Within DFT-r2SCAN, Al2 Ni1 Rh1 (P4/mmm) is found to have a density of 7.15 g/cm³, an energy above competing phases of 24 meV/atom, a cohesive energy of 5.22 eV/atom and a states at Fermi level of 0.39 per eV per atom.
The (10-14) surface plane of ordered Hf0.5Ti0.5Mn2 (R3m) was studied in DFT-r2SCAN, where its surface energy equals 2.20 J/m2.
Within DFT-r2SCAN, Co2 Pd7 Te6 (C2) is found to have a magnetic moment of 0.00 μB/atom.
Within DFT-r2SCAN, BPN2 (Pmn21) is found to have a shear modulus of 153 GPa and a Young's modulus of 365 GPa.
Within r2SCAN+rVV10, O3 S1 Te2 (Pmn2_1) is found to have a magnetic moment of 0.00 μB/atom.
The (0001) surface plane of Al2 Mg1 Se4 (R-3m) was studied in r2SCAN+rVV10, where its ionization potential equals 5.19 eV.
Ti2Nb3C (P-1) was studied in DFT-r2SCAN, where its formation energy equals -0.28 eV/atom.
Within DFT-r2SCAN, Au1 Mg1 Ti2 (P4/mmm) (remark: the magnetic order is undecided) is found to have a largest atomic moment of 1.23 μB, a magnetisation of 0.19 T, a size of the spin polarisation at Fermi level of 16 % and a lead of parallel spins over the best other order of -3 meV per magnetic atom.
Within r2SCAN+U, Cr1 O6 Sc2 Zn1 (R3) is found to have a largest atomic moment of 1.71 μB, a magnetisation of 0.22 T and a lead of parallel spins over the best other order of 2 meV per magnetic atom.
Within DFT-r2SCAN, Cs1 Mn2 P2 (I4/mmm) is found to have a volume of 24.4 Å³/atom. As measured, it has a volume of 23.87 Å³/atom (diffraction).
Within r2SCAN+U+rVV10, B6 Cl1 Co2 F2 N1 O12 (R3) is found to have a volume of 10.3 Å³/atom.
Co3 Ge3 Sc1 (Pnma) was studied in DFT-r2SCAN, where its density equals 7.53 g/cm³, its cohesive energy equals 4.57 eV/atom and its states at Fermi level equals 0.428 per eV per atom.
As3 Co2 Nb1 (C2/m) was studied in r2SCAN+rVV10 (remark: the magnetic order is undecided), where its largest atomic moment equals 1.19 μB.
Al2 Fe1 (Fddd) was studied in DFT-r2SCAN, where its density equals 4.29 g/cm³, its energy above competing phases equals 39 meV/atom, its cohesive energy equals 4.16 eV/atom and its states at Fermi level equals 0.38 per eV per atom.
Ca1 La3 Mg5 (P4/nmm) was studied in DFT-r2SCAN, where its energy above competing phases equals 10 meV/atom and its states at Fermi level equals 0.72 per eV per atom.
Within r2SCAN+rVV10, Pd3 S2 Sn2 (R-3m) is found to have a density of 7.72 g/cm³, an energy above competing phases of 97 meV/atom, a cohesive energy of 4.23 eV/atom and a states at Fermi level of 0.39 per eV per atom.
Within r2SCAN+rVV10, Mg1 P4 Pd5 (P2/c) is found to have a density of 6.97 g/cm³, an energy above competing phases of 78 meV/atom, a cohesive energy of 4.33 eV/atom and a states at Fermi level of 0.17 per eV per atom.
NbWMn6 (Cmme) was studied in DFT-r2SCAN, where its volume equals 15.5 Å³/atom.
Cu2SnPS4F (P21/c) was studied in r2SCAN+rVV10, where its density equals 4.15 g/cm³, its energy above competing phases equals 52 meV/atom and its cohesive energy equals 3.86 eV/atom.
Within DFT-r2SCAN, hexagonal MoP is found to have a bulk modulus of 230 GPa. In experiments on it, the bulk modulus is 213 GPa (WC-type hexagonal, powder, 300 K, high-pressure synchrotron XRD).
Within r2SCAN+rVV10, GdSI (Pmmn) is found to have a density of 5.02 g/cm³, an energy above competing phases of 14 meV/atom and a cohesive energy of 4.97 eV/atom. When GdSI (hexagonal, P-6) is measured, the density is 4.98 g/cm³ (X-ray density).
Within DFT-r2SCAN, B3 Zr7 (P2_1/m) is found to have a volume of 17.6 Å³/atom.
Within PBEsol+DMFT at 600 K with a fixed double counting, paramagnetic, Co1 Cu1 Ga1 Pd5 S2 (I-4m2) (double counting: fixed, bands: pbesol, kelvin: 600) is found to have a paramagnet's gap by DMFT of 0.0 eV, a mass enhancement by DMFT of 2.43, an electronic heat capacity coefficient γ by DMFT, per formula unit of 37.5 mJ/(mol K²), a paramagnet's largest lasting local moment along one axis by DMFT of 1.29 μB and a largest instantaneous local moment along one axis by DMFT of 1.75 μB.
Within r2SCAN+rVV10, ZnSnS (Pmm2) is found to have a magnetic moment of 0.00 μB/atom.